formula, space group, case, method, remark, result, expt.
monoclinic Li₂CuTeS₃I, "Cm, monoclinic", -, PET-MAD-S 1.6 (machine-learned potential), -, heat of formation -0.70 eV/atom, -
monoclinic MgSbF₅, "P2₁/c, monoclinic", -, HSE06@PBE, -, calculated minimum direct band gap 5.548 eV, -
cubic Cs₂GeCl₆, "Fm3̄m, cubic", -0.75% biaxial strain in the (001) plane, DFT-PBEsol, -, strain energy Es 0.287 meV atom⁻¹; direction-averaged in-plane stress σip (positive for tension) -0.147 GPa, -
orthorhombic TiC₂O₆, "C222, orthorhombic", -, DFT-PBEsol, -, conduction-band effective mass 1.87 m0, -
tetragonal titanium silicide (TiSi), "P4/nmm, tetragonal", -, DFT-r2SCAN, -, density 4.193 g/cc; ⟨dNN⟩ 2.691 Å; unit-cell edge length a 2.720 Å; unit-cell parameter c 8.130 Å; mean Si-site bond distance (CN = 12) 2.750 Å, "TiSi (orthorhombic, Pnma): density 4.24 g/cm³"
trigonal Se, "P3₁21, trigonal", -, WC, -, calculated minimum direct band gap 0.411 eV, smallest direct gap 1.95 eV (at an unstated temperature)
monoclinic titanium niobium molybdenum carbide (Ti₂NbMoC₄), "P2/m, monoclinic", on the lattice of Ti2HfMoC4, DFT-r2SCAN, -, ⟨dNN⟩ 2.194 Å; mean Nb-site bond distance (CN = 6) 2.223 Å, -
cubic Os₃Ga intermetallic, "Fm3̄m, cubic", -, DFT-PBEsol, -, heat of formation 0.46 eV/atom, -
orthorhombic ordered Mg₀.₈₇₅Hg₀.₁₂₅Se₀.₇₅Te₀.₂₅, "Amm2, orthorhombic", -, r²SCAN+D3(BJ), -, calculated minimum direct band gap 1.966 eV, -
orthorhombic hafnium ruthenium vanadium oxide (Hf₂RuVO₈), "Cmm2, orthorhombic", -, SCAN, doubtful: it includes the strain energy of another functional's geometry, heat of formation -2.86 eV/atom, -
BaCaHf2O6, P4/mmm, -, DFT-PBE, doubtful: it includes the strain energy of another functional's geometry, heat of formation -3.36 eV/atom, -
trigonal CoCu₂ intermetallic, "P3̄m1, trigonal", on the lattice of PtCu2, DFT-PBE, -, total magnetic moment per atom 0.57 μ_B/atom, -